First-principles data

- Zr2Mn3Co3Ir2 (space group R3m): r²SCAN density 10.30 g/cm³, cohesive energy 5.40 eV/atom, states at Fermi level 0.33 per eV per atom
- KHg2 (space group P-62c): r²SCAN formation energy -0.28 eV/atom; vs expt.: KHg2 (Imma): formation enthalpy = -20 kcal/mol (298 K)
- RbSb4F13 (space group P1): r2SCAN+D3 volume 17.4 Å³/atom; vs expt.: RbSb4F13 (I4/m): volume = 16.92 Å³/atom (diffraction)
- CsMnN2 (space group Fd-3m): r2SCAN+rVV10 computed band gap 0.00 eV
- BaZnF4 (space group I4_1/a): HSE06 computed band gap 7.47 eV
- Cs4MgI6 (space group Im-3m): r2SCAN+rVV10 formation energy -1.57 eV/atom
- Li5Fe3Si2O10 (space group P-1): r2SCAN+U density 4.19 g/cm³
- Bi2ONF (space group Pnma): r2SCAN+D4 volume 17.1 Å³/atom
- NiPdF4 (space group P-42_1m): r2SCAN+U volume 12.6 Å³/atom
- Sc2O2S (space group P6_3/mmc): r²SCAN volume 13.5 Å³/atom; vs expt.: volume = 13.43 Å³/atom (diffraction)
- Tl3SbS4 (space group I-43m): r2SCAN+rVV10 (remark: the crystal is unstable) energy given off on taking up O2 4.32 eV per molecule
- BiAl4Se5 (space group Pmm2): r2SCAN+rVV10 net magnetic moment 0.00 μB/atom